Calculations on Sc<sub>2</sub>InGa<sub>3</sub>O<sub>9</sub> (space group P6<sub>3</sub>cm, hexagonal) (temperature: 300) with Boltzmann equation in PET-MAD, on a structure that the potential relaxed and DFT didn't yield an isotropic average of the lattice thermal conductivity κ<sub>l</sub> at room temperature from MLP-based BTE calculations of 8.33 W/(m K), a MLIP-BTE lattice thermal conductivity κ<sub>L</sub> in the best-conducting direction at room temperature of 10.45 W/(m K), a MLIP-BTE phonon thermal conductivity at room temperature, minimised over all directions of 7.26 W/(m K), a ratio of κ<sub>L</sub> along the most conductive direction to that along the least conductive at room temperature (Boltzmann transport, ML interatomic potential) of 1.44, an average lattice thermal conductivity without isotope scattering at room temperature from the Boltzmann transport equation with a machine-learned interatomic potential of 8.52 W/(m K) and a mean frequency-normalised phonon linewidth at room temperature from MLIP-based Boltzmann transport of 2.2 %. With PBEsol, Reuss's bound at 300 K, we obtain for TlPb<sub>2</sub>Bi (space group P4/mmm, tetragonal) a Reuss-averaged bulk modulus at room temperature (PBEsol) of 41.4 GPa. Calculations on B1 scandium phosphide with r²SCAN+rVV10 yield a ΔH<sub>f</sub> of -1.71 eV atom⁻¹. In experiments on it, the formation enthalpy is -1.78 eV/atom (298 K, Knudsen effusion at 1767-2209 K). With r2SCAN, we obtain for ecandrewsite (zinc metatitanate) a highest Γ-point phonon frequency without LO–TO splitting of 704 cm-1, a phonon frequency ω of the strongest Raman-active mode with 120 < ω < 400 cm⁻¹ of 335 cm-1, an absolute Raman efficiency of the dominant line in the 120–400 cm⁻¹ window of 395.5 10⁻⁹ per cm and steradian, a combined scattering efficiency of all Raman peaks from 120 to 400 cm⁻¹ (longitudinal optical phonons omitted) of 1112.8 10⁻⁹ per cm and steradian and an integrated intensity of the strongest Raman peak between 120 and 400 cm⁻¹ relative to the whole spectrum of 17 %. With r2SCAN, we obtain for KBeAs (space group C2/m, monoclinic) a ρ<sub>calc</sub> of 2.79 g/cm³, a decomposition energy (negative if stable) of -103 meV per atom and an energy of cohesion of 3.06 eV atom⁻¹. Calculations on RbNbWO6 (space group P212121) with r2SCAN yield a net magnetization of 0.00 μB/atom. Calculations on BaPt<sub>2</sub>Al<sub>2</sub> (space group P4/nmm, tetragonal) with PBEsol yield a net magnetization of 0.00 μB/atom. With r²SCAN+rVV10, we obtain for anticotunnite cesium sulfide a ρ<sub>calc</sub> of 4.23 g/cm³, a decomposition energy (negative if stable) of -170 meV per atom and an energy of cohesion of 2.82 eV atom⁻¹. Measurements on it find a density of 4.15 g/cm³ (pycnometric) and a cohesive energy of 188.6 kcal/mol (experimental atomization energy per formula unit). With r²SCAN+rVV10, we obtain for Sr<sub>2</sub>Hg (space group I4/mmm, tetragonal) a mean atomic volume of 38.0 Å³ per atom. Calculations on Sr<sub>2</sub>(O<sub>2</sub>)(OH)<sub>2</sub> (space group C2/m, monoclinic) with r²SCAN+rVV10 yield a theoretical band gap of 3.56 eV. Calculations on β-PtO2 (space group Pnnm) with HSE06 yield a ΔH<sub>f</sub> of -0.48 eV atom⁻¹. As measured, PtO2 (phase not stated) has a formation enthalpy of -133.3 kJ/mol. Calculations on Mg<sub>2</sub>RuH<sub>4</sub> (space group Cmcm, orthorhombic) (temperature: 600, bands: hse06, doping: 21) with r²SCAN's bands fitted to HSE06's (with spin-orbit coupling) yield a HSE06+SOC band gap of the bands used (negative for band overlap) of 1.62 eV.